Computed values

Within GFN1-xTB (tight binding), monoclinic W3TiS2Se6 (Pm) is found to have a cell volume per atom of 18 Å^3/atom.
Within rVV10, trigonal TiSnSe4 (P3m1) (P3m1-ordered, unlike-pair fraction 0%) is found to have a cell volume per atom of 25 Å^3/atom.
tetragonal Ge2HfSnO6 (I4mm) (P = 6 GPa) was studied in LDA, where its cell volume per atom equals 13 Å^3/atom.
Within PBEsol, rhombohedral SbTe3 (R3m) is found to have a cell volume per atom of 30 Å^3/atom.
Within PBE, orthorhombic strontium hafnium oxide (SrHfO3) (Imma) (ε_biax = -3% in the (001) plane) is found to have a cell volume per atom of 13 Å^3/atom.
Within PBE, cubic PdFe (Pm-3m) (remark: not the ground state) is found to have a cell volume per atom of 14 Å^3/atom.
monoclinic ordered NbAs0.75P0.25 (C2) (ε_biax = -1.6% in the (010) plane) was studied in r2SCAN, where its cell volume per atom equals 17 Å^3/atom.
rhombohedral ordered Mg0.5Cd0.5S (R-3m) (-1.6% axial strain in the [11-20] direction) was studied in PBE+D4, where its cell volume per atom equals 19 Å^3/atom.
rhombohedral GaBAsSb (R3m) (P = 1 GPa) was studied in PBE, where its cell volume per atom equals 20 Å^3/atom.
Within SevenNet-l3i5 (machine-learned potential), monoclinic ZrMoSi4 (P2) (+1.6% axial strain in the [001] direction) is found to have a cell volume per atom of 15 Å^3/atom.
Within LDA, cubic calcium monoselenide (CaSe) (Fm-3m) is found to have a cell volume per atom of 24 Å^3/atom.
Within PBE, orthorhombic ordered Hf0.5Zr0.5Se2 (Pmmn) is found to have a cell volume per atom of 24 Å^3/atom.
Experimentally, Cs2TiF6 (P-3m1) has a volume of 18.59 Å³/atom (295 K, diffraction). Within LDA, trigonal cesium hexafluorotitanate(IV) (Cs2TiF6) (P-3m1) is found to have a cell volume per atom of 17 Å^3/atom.
Within rev-vdW-DF2, trigonal GaAl2B3N6 (P3m1) (P = 4 GPa) is found to have a cell volume per atom of 8 Å^3/atom.
AuCu3In4 (P3m1) was studied in PBEsol, where its cell volume per atom equals 19 Å^3/atom.
orthorhombic Pb2Si (Imm2) (+0.75% axial strain in the [100] direction) was studied in r2SCAN, where its cell volume per atom equals 34 Å^3/atom.
Experiment gives InP (F-43m) a volume of 25.27 Å³/atom (diffraction). Within PBEsol, wurtzite InP (P63mc) is found to have a cell volume per atom of 25 Å^3/atom.
Within PET-OMat-S (machine-learned potential), Zn5S4Se (R3m) (at 3 GPa) is found to have a cell volume per atom of 20 Å^3/atom.
orthorhombic Rb2Pd3Se4 (Fddd) was studied in MACE-MPA-0+D3(BJ) (machine-learned potential), where its cell volume per atom equals 26 Å^3/atom.
When Mn (I-43m) is measured, the volume is 12.21 Å³/atom (298 K, diffraction). cubic elemental manganese (Mn) (Im-3m) was studied in SevenNet-l3i5 (machine-learned potential) (remark: not the ground state), where its cell volume per atom equals 11 Å^3/atom.
Within PET-OMAD-S (machine-learned potential), rhombohedral Zr4CN3 (R-3m) is found to have a cell volume per atom of 12 Å^3/atom.
In experiments on unstrained Sr6GaN5 (P63/mcm), the volume is 20.85 Å³/atom (173 K, diffraction). hexagonal Sr6GaN5 (P63/mcm) (ε_biax = +1% in the (0001) plane) was studied in PBEsol, where its cell volume per atom equals 21 Å^3/atom.
cubic ordered Sn0.5Si0.5O2 (F-43m) was studied in rigid-ion Morse (force field), where its cell volume per atom equals 23 Å^3/atom.
Experimentally, unstrained CsPbCl3 (Pm-3m) has a volume of 35.22 Å³/atom (diffraction). cubic caesium lead chloride (ε_biax = -0.8% in the (001) plane) was studied in PBE, where its cell volume per atom equals 37 Å^3/atom.